DFT results

Calculations on Sb substituting for Si (4-fold site) in tetragonal La2Pd4AgSi3 (space group No. 115) (1 in 12) with r2SCAN+SOC yield a density of states within about 0.4 eV of the Fermi energy of 0.516 states/eV per atom.

With r2SCAN meta-GGA, we obtain for Zn substituting for Fe in FeGe2 (space group I4/mcm) (1 in 8) a density of states within about 0.4 eV of the Fermi energy of 0.376 states/eV per atom, a spin polarisation in the vicinity of the Fermi level of -0.64 %, a total magnetization of the cell of 10.59 Bohr magnetons and a maximum spin magnetic moment on a single atom of 2.226 Bohr magnetons.

With r2SCAN meta-GGA, we obtain for Co substituting for Cu in tetragonal NbPd6Cu (space group No. 123) (1 in 4) a substitution energy E_sub of 0.32 eV.

With BLYP, we obtain for orthorhombic HfTiC2 (space group No. 59) a density of states within about 0.2 eV of the Fermi energy of 0.144 states/eV per atom.

With r2SCAN meta-GGA, we obtain for a (11-20)-oriented surface of trigonal Sc3HfC2S2 (space group No. 156) (5.1 Å film) a specific surface energy of 2.12 J/m².

With HSE03, we obtain for a (101)-oriented surface of tetragonal Tb2O2Te (space group No. 139) (3.7 Å film) a calculated band gap Eg of 2.17 eV.

In experiments on bulk BaNb2O6 (C2221), the band gap is 3.77 eV (powder, diffuse reflectance). Calculations on a (100)-oriented surface of orthorhombic BaNb2O6 (space group No. 55) (9.1 Å film) with HSEsol yield a calculated direct gap Eg,dir of 4.443 eV.

Measurements on CdS0.6Te0.4 (alloy) find an optical gap of 1.54 eV (film, direct allowed transition, Tauc plot). Calculations on monoclinic Cd5S3Te2 (space group No. 8) with HISS yield a calculated largest energy gap near the Fermi level of 1.653 eV and a calculated energy separation between the highest filled and lowest empty states of 1.653 eV.

Calculations on monoclinic TiPtSe4 (space group No. 12) with r2SCAN+D3(BJ) yield a formation energy per atom of -0.83 eV atom⁻¹.

Calculations on neutral antisite Ag on the Mg sublattice (next to 7 Ag, 6 Mg and 1 Sn) in rhombohedral Mg4Ag3Sn (space group No. 166) (32-atom cell) with optB88-vdW yield a density of states within about 0.4 eV of the Fermi energy of 0.282 states/eV per atom.

With DFT-LDA, we obtain for the (100) surface of LaInOSe2 (space group P4/nmm) (8.2 Å film) an E_vac − E_CBM of 3.56 eV.

Calculations on the (100) surface of Nb8Mn (space group I4/mmm) (19.3 Å film) with DFT (PBEsol) yield a work function φ of 3.84 eV.

With DFT (PBEsol), we obtain for rock salt CeSb a cell volume per atom of 30.7 A^3/atom.

With r2SCAN meta-GGA, we obtain for YNi2SiP (space group I4mm) a cell volume per atom of 14.3 A^3/atom.

With DFT (PBEsol), we obtain for Ba substituting for Sr in SrZn4Si3 (space group P4/mmm) (1 in 4) a density of states within about 0.4 eV of the Fermi energy of 0.224 states/eV per atom.

Calculations on monoclinic AlGaS3 (space group No. 9) with DFT (PBEsol) yield a G_VRH of 18.48 GPa, a Hill-averaged Young's modulus of 46.14 GPa, a frequency of the highest optical mode at Γ in the computed cell of 505.1 cm-1, an enthalpy of mixing ΔH_mix from the I41md end members Ga2S3 and Al2S3 of 2.409 meV per atom, a ν (Hill average) of 0.248 and a polycrystalline longitudinal sound velocity of 4.541 km/s.